DFT results

| formula | space group | case | theory | remark | result | experimental value |
|---|---|---|---|---|---|---|
| HfWMn4 | No. 216 | ε_[111] = +1.5%, uniaxial | DFT (PBEsol) | - | volume per atom 12.8 Å^3/atom | - |
| Mn4Pd3Ni | No. 139 | - | rVV10 | without LO-TO splitting | top zone-centre optical mode 234 cm-1 | - |
| ordered ScAl0.5In0.5Se3 | No. 8 | - | HSE06+D3(BJ) | - | calculated VBM–CBM gap 1.36 eV | - |
| Cs2Ag2HfSe4 | No. 21 | - | r2SCAN meta-GGA | - | m_h* (harmonic average over directions) 0.805 m₀; G_H 12.78 GPa; E_Hill 32.29 GPa; Poisson's ratio (Hill) 0.263; longitudinal sound velocity v_l (polycrystalline) 2.667 km/s | - |
| B2 RuGa | No. 221 | under biaxial strain of -0.75% in the (001) plane | HSE06 hybrid DFT | - | volume per atom 13.4 Å^3/atom | unstrained RuGa (Pm-3m): volume = 13.64 Å³/atom (diffraction) |
| RhTeBr | No. 156 | - | rev-vdW-DF2 | - | stiffness matrix element C13 19.21 GPa; stiffness matrix element C33 26.92 GPa; stiffness matrix element C44 10.50 GPa; Poisson's ratio (Hill) 0.289 | - |
| OsO2F4 | No. 169 | (0001) plane strained biaxially by +1.5%, remaining dimensions unchanged | DFT-LDA | - | calculated E_g (direct) 1.909 eV | - |
| scandium digermanide (ScGe2) | No. 63 | - | DFT (PBEsol) | - | volume per atom 17.8 Å^3/atom | - |
| ScAs | Pm-3m | on the lattice of ScSb | mBEEF | doubtful | average Fermi velocity 3.198 10⁵ m/s | - |
| Ag2IrCl6 | No. 148 | - | r2SCAN+D3(BJ) | - | volume per atom 22.3 Å^3/atom | - |
| ordered In0.5Ga0.5As0.5Sb0.5 | No. 47 | - | LDA (VWN) | - | near-Fermi-level density of states (DOS, window half-width ≈ 0.2 eV) 0.495 states/eV per atom; average Fermi velocity 7.349 10⁵ m/s | - |
| LaAgO | No. 129 | - | HSE06 hybrid DFT | doubtful: it includes the strain energy of another functional's geometry | E_f -2.09 eV atom⁻¹ | - |
| Cr3Co | No. 223 | - | optB88-vdW | - | calculated VBM–CBM gap 0.00 eV | - |
| dititanium monoxide (Ti2O) | No. 136 | with the lattice vectors of Zr2O | r2SCAN meta-GGA | doubtful | mean nearest-neighbour distance 2.116 Å | - |
| K2HfRuO6 | No. 225 | - | MACE-MPA-0 (machine-learned potential) | without LO-TO splitting | top zone-centre optical mode 791 cm-1 | - |
| ordered MgGa0.5Al1.5O4 | No. 160 | under biaxial strain of -1.2% in the (10-10) plane | HSE06 hybrid DFT | - | average electron effective mass 0.37 m₀ | - |
| BaSe2O | No. 113 | - | HSE06 hybrid DFT | - | E_f -1.11 eV atom⁻¹ | - |
| NbCoAl | No. 189 | - | r2SCAN meta-GGA | - | near-Fermi-level density of states (DOS, window half-width ≈ 0.2 eV) 0.579 states/eV per atom | - |
| LaLuGeN2O2 | No. 156 | - | MACE-MPA-0 (machine-learned potential) | - | volume per atom 16.6 Å^3/atom | - |
| Cu5Zn4Ga | P4/mmm | - | r2SCAN meta-GGA | - | ρ 8.568 g/cc; mean nearest-neighbour distance 2.534 Å; a 2.985 Å; unit cell dimension c 14.11 Å; average distance from the Ga site to its 14 nearest neighbors 2.723 Å | - |
| C6H10INPbS2 | No. 2 | - | HSE06+D3 | - | a 4.520 Å; unit cell dimension b 11.39 Å; unit cell dimension c 11.45 Å; ρ 3.061 g/cc; mean nearest-neighbour distance 1.347 Å | - |
| orthorhombic AgCNS | - | ε_[001] = +1%, uniaxial | PET-MAD-S 1.6 (machine-learned potential) | - | volume per atom 20.3 Å^3/atom | unstrained AgCNS (Pnnm): volume = 20.16 Å³/atom (diffraction) |
| Si2S3Se | Fmm2 | at 12 GPa | DFT-LDA | - | near-Fermi-level density of states (DOS, window half-width ≈ 0.2 eV) 0.373 states/eV per atom | - |
| Y2ZrO2 | I4/mmm | on the lattice of La2ZrO2 | DFT (PBEsol) | - | near-Fermi-level density of states (DOS, window half-width ≈ 0.2 eV) 1.060 states/eV per atom | - |